Simulation summary

Calculations on orthorhombic GdPt in Pnma, orthorhombic with B3LYP yield a lattice constant a of 7.243 Å, a unit-cell parameter b of 4.603 Å and a c-axis lattice parameter of 5.686 Å. Measurements on it find a = 7.088, b = 4.499, c = 5.591 Å (polycrystal, diffraction, on the paper's own axes).